{"compound": "24R-silicon carbide", "system": "[1-100]–[0001] shear strain: +1.5%", "experiment": "unstrained SiC (24-layer polytype, R3m): band gap 2.73 eV (optical)", "method": "GFN1-xTB (tight binding)", "computed band gap [eV]": 2.06}
{"compound": "RbPbBr2I", "space_group": "P4/mmm", "method": "GW (G₀W₀@PBE)", "computed band gap [eV]": 2.32}
{"compound": "Ti-Ta-W compound TiTaW2", "space_group": "P-3m1", "system": "uniaxial strain ∥ [11-20]: -1%", "method": "LAK", "computed band gap [eV]": 0.00}
{"compound": "wurtzite beryllium selenide", "experiment": "BeSe (adamantine, F-43m): band gap 4.3 eV (300 K)", "method": "PBE0", "computed band gap [eV]": 4.92}
{"compound": "PtNi3GeSi3", "space_group": "Pm", "system": "+0.5% equibiaxial strain in (001)", "method": "DFT (PBEsol)", "computed band gap [eV]": 0.00}
{"compound": "hexagonal GST", "space_group": "P-3m1", "system": "-1.6% equibiaxial strain in (0001)", "experiment": "unstrained Ge2Sb2Te5 (hexagonal, P-3m1): optical gap 0.5 eV", "method": "HSE06@PBE", "computed band gap [eV]": 0.58}
{"compound": "Si5GeN8", "space_group": "Pm", "system": "uniaxial strain ∥ [010]: +1.2%", "method": "mBJ", "computed band gap [eV]": 5.33}
{"compound": "Th-Zn compound ThZn2", "space_group": "P6/mmm", "method": "rev-vdW-DF2", "computed band gap [eV]": 0.00}
{"compound": "lithium zinc antimonide (LiZnSb)", "space_group": "P4/nmm", "system": "ε_biax = +1.5% in the (100) plane, all other strains zero", "method": "rev-vdW-DF2", "computed band gap [eV]": 0.00}
{"compound": "scandium tin silicide (ScSn3Si4)", "space_group": "Pm-3m", "system": "+0.75% equibiaxial strain in (001)", "method": "DFT (PBE)", "computed band gap [eV]": 0.00}
{"compound": "HfPtS2Se2", "system": "2D form", "method": "hybrid DFT (HSE06)", "computed band gap [eV]": 1.19}
{"compound": "strontium titanium niobium oxide (Sr2TiNbO6)", "space_group": "P4/mmm", "system": "uniaxial strain ∥ [110]: +0.8%", "method": "LAK", "computed band gap [eV]": 0.00}
{"compound": "gallium selenide (GaSe)", "system": "2D form", "method": "PBE0@PBE", "computed band gap [eV]": 3.48}
{"compound": "chromium dioxide (CrO2)", "space_group": "Pnma", "system": "ferromagnetic configuration", "method": "DFT (PBE)", "computed band gap [eV]": 0.00}
{"compound": "La-Ni-In compound La2Ni2In", "space_group": "P4/mbm", "system": "[100]–[001] shear strain: +2.25%", "experiment": "unstrained La2Ni2In (tetragonal Mo2FeB2 type, P4/mbm): band gap 0 eV (metallic, no gap)", "method": "DFT (PBE)", "computed band gap [eV]": 0.00}
{"compound": "aluminum scandium iron oxide (AlScFe2O6)", "space_group": "R3", "method": "DFT (PBE)", "computed band gap [eV]": 0.86}